First-principles data

We ran DFT (LDA) on Ga2AlP2Sb (#119) and found that its E_form is -0.35 eV/atom.

We ran DFT-PBEsol on HgZnS2 (#160) and found that its E_form is -0.46 eV/atom.

We ran MACE-MPA-0 (machine-learned potential) on MgSnO2 (R3m) and found that its E_form is -1.85 eV/atom.

We ran DFT-PBEsol on L12 LaSn3 (#221) and found that its E_form is -0.66 eV/atom. In the lab, it shows a formation enthalpy of -253 kJ/mol (AuCu3 type, 298 K, calorimetry).

We ran DFT (r2SCAN) on Ta2Si (#140) and found that its E_form is -0.61 eV/atom. In the lab, it shows a formation enthalpy of -127 kJ/mol, or -0.438 eV/atom (298 K).

We ran DFT (LDA) on LaPt5 (#191) and found that its E_form is -0.74 eV/atom.

We ran DFT-PBEsol on Sr4SeS3 (#221) and found that its E_form is -2.15 eV/atom.

We ran DFT-PBE on RhPtNiAl3 (#99) and found that its E_form is -0.88 eV/atom.

When MoRuRhAl (#99) is calculated with DFT (r2SCAN), the E_form is -0.50 eV/atom.

We ran PET-OMAD-S (machine-learned potential) on AgCuAl (#216) and found that its E_form is 0.11 eV/atom.

When TiMoN2 (#187) is calculated with SevenNet-l3i5 (machine-learned potential), the E_form is -0.98 eV/atom.

We ran DFT-PBEsol on ZnCS3 (R-3c) and found that its E_form is 0.00 eV/atom.

When GaAlAs2 (#166) is calculated with DFT (r2SCAN), the E_form is -0.14 eV/atom.

We ran PET-OMAD-S (machine-learned potential) on In4As3Sb (#156) and found that its E_form is -0.15 eV/atom.

When B8P7N (P3m1) is calculated with DFT-PBEsol, the E_form is -0.38 eV/atom.

When MgPbSnSe3 (#156) is calculated with LAK, the E_form is -0.73 eV/atom.

When SrSi2 (#166) is calculated with DFT-PBE, the E_form is -0.32 eV/atom. Measurements on SrSi2 (I41/amd) find a formation enthalpy of -120.9 kJ/mol (298 K, Knudsen effusion mass spectrometry and weight loss).

We ran DFT (r2SCAN) on CdZnS2 (#160) (remark: doubtful: it includes the strain energy of another functional's geometry) and found that its E_form is -0.85 eV/atom.

We ran DFT-PBE on Mg2TiSnO6 (#146) and found that its E_form is -2.48 eV/atom.

We ran LAK on WSiC2 (#186) (remark: doubtful: it includes the strain energy of another functional's geometry) and found that its E_form is 0.32 eV/atom.

When InYNAs (P3m1) is calculated with DFT (LDA), the E_form is -0.85 eV/atom.

We ran DFT-PBE on ZnSiN2 (#160) and found that its E_form is -0.49 eV/atom.

When Ba2NF (#166) is calculated with DFT (r2SCAN), the E_form is -2.00 eV/atom.

When GeSiC2 (#115) is calculated with DFT-PBE, the E_form is 0.06 eV/atom.

When Ti2VC3 (I4/mmm) is calculated with DFT-PBEsol, the E_form is -0.79 eV/atom.

When Ta2W3 (#166) is calculated with PET-OMat-S (machine-learned potential), the E_form is -0.10 eV/atom.

When AgMo3 (Pm-3m) is calculated with DFT (LDA), the E_form is 0.35 eV/atom.

We ran DFT (LDA) on HfZrC2 (R-3m) (remark: doubtful: it includes the strain energy of another functional's geometry) and found that its E_form is -0.98 eV/atom.

We ran DFT-PBEsol on AuAlGa (#166) (superlattice with 2/2 periodicity) and found that its E_form is -0.34 eV/atom.

When LiGaGe (#186) is calculated with PBE+D3(BJ), the E_form is -0.31 eV/atom.

When WRu2Ag (Fm-3m) is calculated with WC (remark: doubtful: it includes the strain energy of another functional's geometry), the E_form is 0.37 eV/atom.

We ran DFT-PBEsol on RuIrCuPt (#99) and found that its E_form is -0.03 eV/atom.